DFT results

When CsMnNiF₆ in Imma is calculated with PBE+U, the lattice constant a is 7.264 Å, the lattice parameter b is 7.746 Å and the unit-cell parameter c is 10.32 Å. When Cu2ScAlO4 in C2/m (-0.5% uniaxial strain along [010]) is calculated with r2SCAN, the lattice constant a is 11.47 Å, the lattice parameter b is 3.015 Å, the unit-cell parameter c is 5.307 Å, the calculated density is 4.814 g/cm^3, the average distance from each atom to its closest neighbor is 1.882 Å and the min. Cu–1NN distance is 1.845 Å. We ran r2SCAN on Ga₄SiO₈ in C2/m (pressurized to 1.5 GPa) and found that its lattice constant a is 12.26 Å, its lattice parameter b is 2.946 Å, its unit-cell parameter c is 9.312 Å, its calculated density is 5.323 g/cm^3 and its average distance from each atom to its closest neighbor is 1.820 Å. When Lu2ScIn9 in P-3m1 is calculated with PBE, the lattice constant a is 6.474 Å, the unit-cell parameter c is 8.000 Å, the calculated density is 8.167 g/cm^3 and the average distance from each atom to its closest neighbor is 3.225 Å. We ran PBE on Rb₂PtS₂ in Immm (-2.4% strain applied along the [100] axis) and found that its lattice constant a is 3.598 Å, its lattice parameter b is 7.447 Å, its unit-cell parameter c is 10.05 Å, its calculated density is 5.306 g/cm^3, its average distance from each atom to its closest neighbor is 2.795 Å and its min. Rb–1NN distance is 3.425 Å. In the lab, Rb2PtS2 (Immm) shows a = 3.64, b = 7.33, c = 9.87 Å (diffraction, on the paper's own axes). We ran PBE+D3(BJ) on Ti2Cl3I3 in Amm2 (-1% uniaxial strain along [100]) and found that its lattice constant a is 5.858 Å, its lattice parameter b is 11.62 Å, its unit-cell parameter c is 6.893 Å, its calculated density is 4.124 g/cm^3, its average distance from each atom to its closest neighbor is 2.546 Å and its min. Ti–1NN distance is 2.420 Å. When In₂GaN₃ in P3̄m1 is calculated with LDA, the lattice constant a is 3.163 Å, the unit-cell parameter c is 7.781 Å, the calculated density is 8.410 g/cm^3, the average distance from each atom to its closest neighbor is 2.216 Å, the min. Ga–1NN distance is 2.157 Å and the distance from Ga to its farthest first-shell neighbor is 2.157 Å. When NiAg₂Al₅ in Pmm2 (-1.2% (001) biaxial strain) is calculated with PBEsol, the lattice constant a is 2.952 Å, the lattice parameter b is 3.743 Å, the unit-cell parameter c is 10.93 Å, the calculated density is 5.627 g/cm^3, the average distance from each atom to its closest neighbor is 2.590 Å and the min. Ag–1NN distance is 2.501 Å. When BaSrHfZrO₆ in P2/m is calculated with r2SCAN, the lattice constant a is 5.859 Å, the lattice parameter b is 4.177 Å, the unit-cell parameter c is 5.862 Å, the calculated density is 6.837 g/cm^3, the average distance from each atom to its closest neighbor is 2.219 Å and the conventional unit cell angle β is 90.33 °. We ran r2SCAN on LiV₂O₅ in Pnma and found that its lattice constant a is 7.613 Å, its lattice parameter b is 6.559 Å, its unit-cell parameter c is 7.499 Å, its calculated density is 3.349 g/cm^3 and its average distance from each atom to its closest neighbor is 1.732 Å. Experiment gives it a = 9.702, b = 3.607, c = 10.664 Å (diffraction, on the paper's own axes). When CrTiN₂ in P4/mmm (-3% strain applied along the [001] axis) is calculated with PBE, the lattice constant a is 2.991 Å, the unit-cell parameter c is 4.057 Å, the calculated density is 5.851 g/cm^3, the average distance from each atom to its closest neighbor is 2.028 Å, the min. Cr–1NN distance is 2.028 Å and the distance from Cr to its farthest first-shell neighbor is 2.115 Å. When MgSn₂CdO₄ in Pm is calculated with LDA, the lattice constant a is 4.977 Å, the lattice parameter b is 3.474 Å, the unit-cell parameter c is 7.510 Å, the calculated density is 5.743 g/cm^3, the average distance from each atom to its closest neighbor is 2.057 Å and the conventional unit cell angle β is 102.6 °. When Cd₈S₄Se₃Te in Pm (+1% strain applied along the [001] axis) is calculated with PBE, the lattice constant a is 7.451 Å, the lattice parameter b is 4.317 Å, the unit-cell parameter c is 14.50 Å, the calculated density is 5.040 g/cm^3, the average distance from each atom to its closest neighbor is 2.615 Å and the min. Cd–1NN distance is 2.558 Å. When Gd₂O₂Se in P3̄m1 (+0.75% strain applied along the [0001] axis) is calculated with PBEsol, the lattice constant a is 3.844 Å, the unit-cell parameter c is 6.865 Å, the calculated density is 8.043 g/cm^3, the average distance from each atom to its closest neighbor is 2.432 Å, the min. O–1NN distance is 2.295 Å and the distance from O to its farthest first-shell neighbor is 2.304 Å. Experiment gives unstrained Gd2O2Se (P-3m1) a = 3.891, c = 6.883 Å (single crystal, single-crystal diffraction). When Sr₃NdV₂O₉ in P6₃/mmc is calculated with PBE+U, the lattice constant a is 5.756 Å and the unit-cell parameter c is 15.19 Å. We ran PBE on Fe₂NiB₃ in Cmcm (-1.5% (001) biaxial strain) and found that its lattice constant a is 2.823 Å, its lattice parameter b is 7.201 Å, its unit-cell parameter c is 9.237 Å, its calculated density is 7.176 g/cm^3, its average distance from each atom to its closest neighbor is 1.953 Å and its min. B–1NN distance is 1.813 Å. We ran PBE on ordered Hf₀.₅Zr₀.₅N in C2/m (-3% strain applied along the [001] axis) and found that its lattice constant a is 12.23 Å, its lattice parameter b is 3.202 Å, its unit-cell parameter c is 5.338 Å, its calculated density is 10.52 g/cm^3, its average distance from each atom to its closest neighbor is 2.241 Å and its min. N–1NN distance is 2.233 Å. We ran rVV10 on GaN in P6₃/mmc and found that its lattice constant a is 3.228 Å, its unit-cell parameter c is 7.088 Å, its calculated density is 4.347 g/cm^3 and its average distance from each atom to its closest neighbor is 1.864 Å. When GaN (zincblende, wurtzite) is measured, the density is 6.1 g/cm³ (300 K). When Ba2LaTaO6 in C2/m is calculated with PBE, the lattice constant a is 10.58 Å, the lattice parameter b is 6.131 Å, the unit-cell parameter c is 6.193 Å, the calculated density is 6.974 g/cm^3, the average distance from each atom to its closest neighbor is 2.194 Å and the conventional unit cell angle β is 125.1 °. We ran PBEsol on In₄GaAlSb₆ in Cm (+1% strain applied along the [100] axis) and found that its lattice constant a is 19.86 Å, its lattice parameter b is 4.509 Å, its unit-cell parameter c is 9.036 Å, its calculated density is 5.428 g/cm^3, its average distance from each atom to its closest neighbor is 2.730 Å and its min. Al–1NN distance is 2.681 Å. When PbHfO₂S in P4/mmm (pressurized to 6 GPa) is calculated with LDA, the lattice constant a is 4.007 Å, the unit-cell parameter c is 4.945 Å, the calculated density is 9.406 g/cm^3, the average distance from each atom to its closest neighbor is 2.263 Å, the min. Pb–1NN distance is 2.833 Å and the distance from Pb to its farthest first-shell neighbor is 3.182 Å. We ran PBE on cerussite (PbCO₃) (-1% (001) biaxial strain) and found that its lattice constant a is 6.220 Å, its lattice parameter b is 5.184 Å, its unit-cell parameter c is 8.664 Å, its calculated density is 6.353 g/cm^3, its average distance from each atom to its closest neighbor is 1.566 Å and its min. Pb–1NN distance is 2.625 Å. Measurements on PbCO3 (Pnma) find a = 6.147, b = 5.183, c = 8.499 Å (diffraction, on the paper's own axes). Measurements on unstrained PbCO3 (cerussite, Pnma) find a density of 6.5 g/cm³. When Pb2GeSi5 in Cmm2 is calculated with PBE, the lattice constant a is 8.224 Å, the lattice parameter b is 8.268 Å, the unit-cell parameter c is 5.977 Å, the calculated density is 5.127 g/cm^3, the average distance from each atom to its closest neighbor is 2.488 Å and the min. Ge–1NN distance is 2.470 Å. We ran rev-vdW-DF2 on GeH₂ in P4₃2₁2 and found that its lattice constant a is 4.508 Å, its unit-cell parameter c is 7.548 Å, its calculated density is 3.232 g/cm^3, its average distance from each atom to its closest neighbor is 1.668 Å, its min. H–1NN distance is 1.668 Å and its distance from H to its farthest first-shell neighbor is 1.668 Å. When AlPO4 in P63mc (+1.2% biaxial strain in the (0001) plane) is calculated with PBE, the lattice constant a is 5.400 Å, the unit-cell parameter c is 8.622 Å, the calculated density is 1.860 g/cm^3, the average distance from each atom to its closest neighbor is 1.568 Å, the min. Al–1NN distance is 1.740 Å and the distance from Al to its farthest first-shell neighbor is 1.751 Å. When unstrained AlPO4 (berlinite (α-quartz type), P3121) is measured, the density is 2.618 g/cm³ (298 K, X-ray diffraction). When Ba₃Al₂Si₂ in Immm (+3% (010) biaxial strain) is calculated with PBEsol, the lattice constant a is 4.387 Å, the lattice parameter b is 4.917 Å, the unit-cell parameter c is 20.44 Å, the calculated density is 3.933 g/cm^3, the average distance from each atom to its closest neighbor is 2.968 Å and the min. Si–1NN distance is 2.577 Å. Experiment gives Ba3Al2Si2 (Immm) a = 4.204, b = 5.081, c = 19.57 Å (diffraction, on the paper's own axes). We ran PBEsol on 6H-ZnS in P6₃mc and found that its lattice constant a is 3.784 Å, its unit-cell parameter c is 18.56 Å, its calculated density is 4.218 g/cm^3 and its average distance from each atom to its closest neighbor is 2.318 Å. As measured, it has a = 3.82, c = 18.72 Å (6H) and a density of 4.099 g/cm³ (6H). We ran PBEsol on La2PbSnO6 in R-3 (+1% biaxial strain in the (0001) plane) and found that its lattice constant a is 6.214 Å, its unit-cell parameter c is 14.43 Å, its calculated density is 7.222 g/cm^3, its average distance from each atom to its closest neighbor is 2.191 Å, its min. Sn–1NN distance is 2.093 Å and its distance from Sn to its farthest first-shell neighbor is 2.093 Å. We ran PBE on KLaPdO3 in C2/m (-1.6% biaxial strain in the (010) plane) and found that its lattice constant a is 13.29 Å, its lattice parameter b is 4.029 Å, its unit-cell parameter c is 7.504 Å, its calculated density is 5.701 g/cm^3, its average distance from each atom to its closest neighbor is 2.194 Å and its min. Pd–1NN distance is 2.028 Å. We ran PBE on eta-AuSn₄ in Ccce and found that its lattice constant a is 6.671 Å, its lattice parameter b is 11.96 Å, its unit-cell parameter c is 6.555 Å, its calculated density is 8.534 g/cm^3 and its average distance from each atom to its closest neighbor is 2.906 Å. In the lab, it shows a = 6.516 Å (298 K, Bond X-ray diffractometry, on the paper's own axes). In the lab, AuSn4 (η, PtSn4 type, Aea2) shows a density of 9.2 g/cm³. When SnGe₂Se₂Te in P3m1 is calculated with rev-vdW-DF2, the lattice constant a is 4.139 Å, the unit-cell parameter c is 10.53 Å, the calculated density is 5.841 g/cm^3 and the average distance from each atom to its closest neighbor is 2.813 Å. We ran r2SCAN+D3(BJ) on CdZnCl₂Br₂ in Cm (+2% (100) biaxial strain) and found that its lattice constant a is 12.21 Å, its lattice parameter b is 3.849 Å, its unit-cell parameter c is 6.691 Å, its calculated density is 4.420 g/cm^3, its average distance from each atom to its closest neighbor is 2.566 Å and its min. Zn–1NN distance is 2.465 Å.